Calculated properties

formula & symmetry & case & experiment & method & cell volume per atom [A^3/atom] \\
\hline
Ti$_6$HfNb$_2$In$_3$ & Cmmm & ε$_{biax}$ = +2.4% in the (001) plane & - & HSE12+SOC & 19.0 \\
LaPt$_3$Al$_2$ & P6/mmm & - & - & optB88-vdW & 18.5 \\
wurtzite ZnS & - & -1.2% strain applied along the [11$\bar{2}$0] axis & unstrained ZnS (P63mc): volume = 19.81 Å³/atom (diffraction) & PET-MAD-S 1.6 (machine-learned potential) & 19.5 \\
HfSnS4 & Cmmm & - & - & MACE-MPA-0 (machine-learned potential) & 23.0 \\
rock-salt CaO & Fm$\bar{3}$m & ε$_{biax}$ = -0.8% in the (111) plane & unstrained CaO (Fm-3m): volume = 13.95 Å³/atom (298 K, diffraction) & SevenNet-l3i5 (machine-learned potential) & 14.0 \\
IrGa$_2$ & Fm$\bar{3}$m & - & IrGa2 (Cmcm): volume = 15.32 Å³/atom (diffraction) & HSE06 & 17.1 \\
CsNaPH & P3m1 & P = 1 GPa & - & PBEsol+D4 & 24.2 \\
Ti$_2$InGa & P4/mmm & - & - & rVV10 & 17.7 \\
antiperovskite Mg$_3$NSb & - & - & - & PET-OMAD-S (machine-learned potential) & 16.3 \\
GaN & P4$_2$/mnm & - & GaN (P63mc): volume = 11.52 Å³/atom (diffraction) & AM05 & 11.9 \\
B2NP & Pmc21 & +2.4% biaxial strain in the (001) plane & - & PBEsol & 9.0 \\
GaAl$_3$N$_3$P & Amm2 & P = 15 GPa & - & BEEF-vdW & 12.0 \\
CaTiF$_6$ & Fm$\bar{3}$m & - & CaTiF6 (R-3m): volume = 16.99 Å³/atom (diffraction) & SevenNet-l3i5+D3(BJ) (machine-learned potential) & 17.8 \\
SrPbCu$_4$O$_4$ & I$\bar{4}$m2 & - & - & r²SCAN & 14.8 \\
Cd2AsI & I-42d & - & - & LDA & 31.8 \\
CaY$_2$Ru & P4/mmm & - & - & HSE06 & 28.6 \\
wurtzite GaP & P6$_3$mc & ε$_{biax}$ = +1% in the (11$\bar{2}$0) plane & unstrained GaP (F-43m): volume = 20.24 Å³/atom (diffraction) & PBEsol & 20.4 \\
Hg$_2$C$_2$P$_3$N & P2$_1$ & - & - & r2SCAN+rVV10 & 21.8 \\
CaLaPdGa & F$\bar{4}$3m & - & - & PBEsol & 23.5 \\
Co$_4$CuAgAl$_2$ & Cmmm & ε$_{biax}$ = +1.5% in the (001) plane & - & PBEsol & 12.1 \\
Ca$_3$SeC$_3$ & P$\bar{6}$m2 & - & - & PBEsol & 18.5 \\
BeO & P4$_2$/mnm & +0.5% strain applied along the [001] axis & unstrained BeO (P42/mnm): volume = 6.97 Å³/atom (diffraction) & r²SCAN & 7.2 \\
CuGaSTe & I212121 & - & - & HSE06 & 23.1 \\
CdI2-type SiS$_2$ & - & +0.5% strain applied along the [11$\bar{2}$0] axis & unstrained SiS2 (I-42d): volume = 21.34 Å³/atom (diffraction) & r2SCAN+D3(BJ) & 18.1 \\
BaGa$_5$ & P6/mmm & - & - & PBEsol & 21.7 \\
MgTe & P42/mnm & at 1.5 GPa & MgTe (P63mc) at ambient pressure: volume = 33.00 Å³/atom (diffraction) & optB88-vdW & 34.8 \\
AgCdGaTe3 & P1 & - & - & HSE06 & 32.4 \\
Mg$_4$ZnS$_2$Se$_3$ & Imm2 & ε$_{biax}$ = +0.75% in the (001) plane & - & PBEsol & 24.0 \\
Pb$_3$HgTe$_4$ & Cmmm & - & - & BEEF-vdW & 35.1 \\
C & Fd$\bar{3}$m & - & volume = 5.67 Å³/atom (283 K, diffraction) & LDA & 5.5 \\
Co$_2$NiGe$_2$ & R3m & P = 4 GPa & - & MACE-MPA-0 (machine-learned potential) & 11.7 \\
CsCl2 & I4/mmm & - & - & PET-OMat-S+D3(BJ) (machine-learned potential) & 38.3 \\